{"compound": "Na6CaLaTe2", "space_group": "P4/nmm, no. 129", "method": "r2SCAN, for the best-conducting or the mean polarisation", "lowest plasmon excitation energy (polarization-averaged or polarized along the best-conducting direction) [eV]": 2.82}
{"compound": "WB2", "space_group": "Pmmn", "system": "(210) surface", "method": "r2SCAN meta-GGA", "E_vac − EF [eV]": 4.08}
{"compound": "ordered Ga0.5Al0.5N", "space_group": "R3m, no. 160", "system": "temperature: 300, grain: 20", "method": "r2SCAN meta-GGA", "κL along the highest-κ direction at 300 K (r2SCAN, BTE) [W/m·K]": 169.63, "isotopically pure average lattice thermal conductivity at 300 K (r2SCAN, BTE) [W/m·K]": 164.53, "four-phonon scattering rate of heat-carrying phonons normalized to their total rate at 300 K (Boltzmann equation, r2SCAN functional) [%]": 2.2, "thermal-conductivity-weighted median phonon mean free path at 300 K from r2SCAN BTE calculations [nm]": 245.4, "r2SCAN-BTE κl ∥ a at 300 K [W/m·K]": 169.63, "lattice thermal conductivity along the b axis at 300 K (BTE, r2SCAN) [W/m·K]": 169.63}
{"compound": "Ag2ZnGeTe4", "space_group": "I-4, no. 82", "method": "r2SCAN+rVV10", "κL along the highest-κ direction at 300 K (r2SCAN, BTE) [W/m·K]": 1.25}
{"compound": "Be2GeO4", "space_group": "Pnma, no. 62", "method": "r2SCAN, at 300 K with vibrations", "mean atomic volume at T = 300 K (r²SCAN, lattice vibrations included) [Å3/atom]": 9.41}
{"compound": "V6NiZn", "space_group": "Pm-3, no. 200", "method": "r2SCAN meta-GGA", "remark": "the magnetic order is undecided", "net spin moment [Bohr magnetons per atom]": 0.00}
{"compound": "LaCuO3", "space_group": "Pnma, no. 62", "method": "r2SCAN+U, harmonic", "lowest q = 0 optical phonon wavenumber at the r2SCAN+U level (negative for an unstable mode) [1/cm]": 71, "highest zone-centre mode frequency from r²SCAN+U, neglecting LO–TO splitting [1/cm]": 587, "lowest phonon frequency at cell-doubling wave vectors (r2SCAN+U, negative if imaginary) [1/cm]": 53, "largest imaginary phonon frequency (r2SCAN+U, reported as negative, 0 if none) [1/cm]": 0, "upper limit of the r²SCAN+U phonon spectrum [1/cm]": 611, "mean phonon wavenumber at the r²SCAN+U level [1/cm]": 311}
{"compound": "Fe3Al7N10", "space_group": "R3m", "system": "(0001) surface", "method": "r2SCAN meta-GGA", "remark": "may be polar", "surface energy σ [J m⁻²]": 1.59}
{"compound": "HfTe5", "space_group": "Cmcm, no. 63", "method": "vdW-DF3-opt2", "ρ [g/cc]": 5.81, "energy relative to competing phases [meV per atom]": 42, "total DOS at the Fermi energy [per eV per atom]": 0.11, "expt.": "density 6.806 g/cm³ (298 K, pycnometry)"}
{"compound": "(100) TlInSe2 surface", "space_group": "Fd-3m, no. 227", "method": "r2SCAN meta-GGA", "ionization potential [eV]": 4.74}
{"compound": "Rb2W3O9(SeO3)", "space_group": "P63, no. 173", "method": "G0W0 with spin-orbit coupling", "calculated bandgap [eV]": 4.58}
{"compound": "BeMoO4", "space_group": "P3121", "system": "(10-12) surface", "method": "r2SCAN meta-GGA", "ionization potential [eV]": 8.00}
{"compound": "NdSi3O", "space_group": "P-3m1, no. 164", "method": "r2SCAN+rVV10", "formation enthalpy [eV per atom]": -1.35}
{"compound": "Na2Cr3Hf4Si3O24", "space_group": "P1", "method": "r2SCAN meta-GGA", "ρ [g/cc]": 4.12, "energy relative to competing phases [meV per atom]": 63, "cohesive energy [eV per atom]": 6.10}
{"compound": "CaBe2Zn9", "space_group": "I41/amd, no. 141", "method": "anisotropic Eliashberg theory in r2SCAN", "anisotropic Migdal–Eliashberg critical temperature Tc calculated with r²SCAN [K]": 0.0}
{"compound": "LuHfIrPtSb2", "space_group": "R3m, no. 160", "system": "gap: HSE06, wavelength: 273, period: 100, width: 30, height: 150", "method": "r2SCAN+rVV10 with the gap of HSE06, with independent particles", "273 nm refractive index (RI) of the film": 3.11, "film extinction coefficient at 273 nm": 2.38}
{"compound": "(112) Pd5TlAs surface", "space_group": "P4/mmm, no. 123", "method": "r2SCAN meta-GGA", "E_vac − EF [eV]": 4.67}
{"compound": "2H-WS2", "method": "HSE06 hybrid DFT", "calculated bandgap [eV]": 1.53, "expt.": "band gap 1.49 eV (scanning tunnelling spectroscopy)"}
{"compound": "Na2MgMnF6", "space_group": "Pna21", "method": "r2SCAN+U", "remark": "without LO-TO splitting", "highest Γ-point phonon frequency [1/cm]": 523}
{"compound": "Co9S8", "space_group": "Fm-3m", "method": "r2SCAN meta-GGA", "remark": "the magnetic order is undecided", "largest atom-resolved magnetic moment [Bohr magnetons]": 0.29, "saturation magnetisation μ_0M_s [T]": 0.00, "absolute spin polarisation at the Fermi level [%]": 0.00, "magnetic energy difference ΔE = E_other − EFM (lowest-energy other order) [meV per magnetic atom]": -0.4}
{"compound": "BeB2S4", "space_group": "I-4", "method": "HSE06 hybrid DFT", "volume [Å3/atom]": 14.0}
{"compound": "RhIr3S6", "space_group": "P-1", "system": "temperature: 300", "method": "r2SCAN meta-GGA", "c-axis lattice thermal conductivity at 300 K from the Boltzmann transport equation with r2SCAN [W/m·K]": 23.19}
{"compound": "Al12W5N13", "space_group": "I-4m2, no. 119", "method": "r2SCAN meta-GGA", "net spin moment [Bohr magnetons per atom]": 0.00}
{"compound": "Pt3Zn2Ga", "space_group": "P4/mmm", "system": "(203) surface", "method": "r2SCAN+rVV10", "E_vac − EF [eV]": 4.66}